DFT results

tungsten molybdenum nitride (WMoN$_2$) (space group P6$_3$/mmc) / GGA-PBE / a-axis lattice constant 2.854 Å / unit cell dimension c 11.53 Å
Fe3Co2Ni (space group P4/mmm) / GGA-PBEsol (remark: doubtful: it includes the strain energy of another functional's geometry) / enthalpy of formation 0.0 eV/atom
PtS2 (space group P-3m1) / DFT-LDA (remark: doubtful: it includes the strain energy of another functional's geometry) / enthalpy of formation -0.5 eV/atom; vs measured: formation enthalpy -108.8 kJ/mol
GaAlNAs (space group P3m1), C substituting for N, 1 in 9 / GGA-PBEsol / DOS near E$_F$ (about ±0.4 eV) 0.115 states/eV per atom
Cd2SnSe3 (space group P-3m1) / r2SCAN+SOC (remark: doubtful) / DOS near E$_F$ (about ±0.4 eV) 0.065 states/eV per atom
zinc-blende AlP (space group F-43m) / HSE06@PBE / calculated band gap 2.3 eV; vs measured: band gap 2.45 eV (300 K, indirect absorption edge)
(0001)-oriented bismuth-I surface, 15.5 Å thin film / r²SCAN / DOS near E$_F$ (about ±0.2 eV) 0.099 states/eV per atom
magnesium cadmium selenide (MgCdSe$_2$) (space group P3m1), neutral H in an interstitial position, 36-site supercell / r²SCAN (remark: doubtful: the moment doesn't fit the electron count, so bands are partly filled on this k-mesh) / cell spin magnetic moment 0.750 μ_B / maximum site-projected spin moment 0.075 μ_B
lithium aluminum disulfide (LiAlS$_2$) (space group P3m1), Sn on the Al site, 1 out of 9 / r²SCAN / cell spin magnetic moment 1 μ_B / maximum site-projected spin moment 0.245 μ_B
(001)-oriented C11b niobium disilicide surface, 8.2 Å thin film / DFT-LDA / DOS near E$_F$ (about ±0.2 eV) 0.372 states/eV per atom
Sn2Si3C2Ge3 (space group Cm), In substituting for Sn (3-fold site), 1 in 6 / MACE-MPA-0 (machine-learned potential) (remark: doubtful: it relaxed to a cell whose proportions differ from the given one's by over 8%) / energy of substitution -0.5 eV
L12 PdPt$_3$ / SevenNet-0 (machine-learned potential) / enthalpy of formation 0.0 eV/atom
In$_2$SbP (space group P3m1) / WC / calculated band gap 0.0 eV
Ge2Si3 (space group P-1), Al substituting for Si (next to 3 Ge and 1 Si), 1 in 18 / GGA-PBEsol / energy of substitution 0.5 eV
hafnium tantalum molybdenum carbide (HfTa$_2$Mo$_2$C$_5$) (space group C2/m) / MACE-MPA-0 (machine-learned potential) / G$_H$ 188.6 GPa / polycrystalline Young's modulus (Hill) 475.8 GPa / Voigt-Reuss-Hill Poisson ratio ν$_{VRH}$ 0.261 / longitudinal wave speed c$_L$ in a polycrystal 7.043 km/s / isotropic aggregate V$_S$ 4.003 km/s / Debye temperature (elastic) 592.5 K
Ga5PAs2Sb2 (space group Cm), neutral As-on-Sb antisite (site 1 of 2), 30-atom cell / GGA-PBEsol / average nearest-neighbor outward relaxation at the defect site -0.142 Å / maximum host-atom displacement 0.148 Å
cadmium zinc oxide (CdZn$_2$O$_3$) (space group P3m1), neutral O monovacancy (site 3 of 6), 36-site supercell / GGA-PBEsol / calculated occupied-unoccupied gap 0.124 eV
Co (space group Fm-3m) / GGA-PBE / DOS near E$_F$ (about ±0.4 eV) 1.148 states/eV per atom / spin polarisation of the electronic states near the Fermi level -59.24 % / maximum site-projected spin moment 1.624 μ_B; vs measured: Co (cubic close-packed (fcc), nanocrystalline, Fm-3m): ordered moment 1.8 μB (film, 21.6 nm, for Co, 300 K, SQUID magnetometry)
BaSrHfTiO$_6$ (space group Pmm2) / MACE-MPA-0 (machine-learned potential) / Debye temperature (elastic) 490.7 K
magnesium zinc telluride (MgZnTe$_2$) (space group P$\bar{4}$m2), Au on the Zn site, 1 out of 8 / HSEsol / calculated largest gap near E$_F$ 1.651 eV / calculated occupied-unoccupied gap 0.280 eV / maximum site-projected spin moment 0.150 μ_B
TaSnSe4 (space group P2/m), sheet, 1 layer / r²SCAN (remark: doubtful: it includes the strain energy of another functional's geometry) / enthalpy of formation -0.6 eV/atom
WMoS$_2$Se$_2$ (space group Cm), neutral W-on-Mo antisite defect (next to 5 S and 1 Se), 24-site supercell / PBE+D3(BJ) / average nearest-neighbor outward relaxation at the defect site 0.001 Å / maximum host-atom displacement 0.006 Å
ZrMoIr2Si2 (space group Pmc21), (010) surface, 7.2 Å film / r2SCAN+rVV10 (remark: doubtful: it includes the strain energy of another functional's geometry) / γ$_{surf}$ 2.9 J/m^2
(010)-oriented SnGeSi$_4$ surface (space group Imm2), slab thickness 8.0 Å, H-passivated / HSE06@PBE / electron affinity 3.3 eV
HfZrS$_2$Te$_2$ (space group Pm), 2D form, 1L / r²SCAN (remark: doubtful: the k-mesh, or the interpolation on it, may be too coarse) / DOS near E$_F$ (about ±0.2 eV) 0.147 states/eV per atom
cadmium mercury telluride (CdHgTe$_2$) (space group R3m), In on the Cd site, 14.3% In substitution / GGA-PBEsol / doped-site bond distance d$_{avg}$, averaged over the 4 nearest neighbours 2.840 Å / per-atom volume change ΔV/V$_0$ 1.193 %
3R-gallium(II) selenide, Ge on the Ga site (site 2 of 2), 1 out of 14 / DFT-LDA (remark: doubtful: it includes the strain energy of another functional's geometry) / energy of substitution 1.6 eV
(010)-oriented Ge$_2$BiSbTe$_5$ surface (space group Cm), 12.1 Å thin film / LAK (remark: doubtful: it includes the strain energy of another functional's geometry) / γ$_{surf}$ 0.1 J/m^2
tantalum niobium nitride (TaNbN) (space group P31m), neutral O in an interstitial position, 27 atoms per supercell, pure elements as reference / GGA-PBE (remark: doubtful: it includes the strain energy of another functional's geometry) / defect formation enthalpy ΔH$_f$ -1.1 eV
Ge$_2$Sc$_2$Te$_5$ (space group Cm) / HSE / calculated band gap 1.3 eV
SnGeSi2O8 (space group P1) / PW91 (remark: doubtful: it includes the strain energy of another functional's geometry) / enthalpy of formation -2.1 eV/atom
orthorhombic germanium monosulfide, 2D form, number of layers: 4 / HSE06@PBE / valence band maximum below the vacuum level 5.2 eV; vs measured: GeS (orthorhombic (GeS-type, Pnma)): ionisation energy 5.7 eV (photoemission)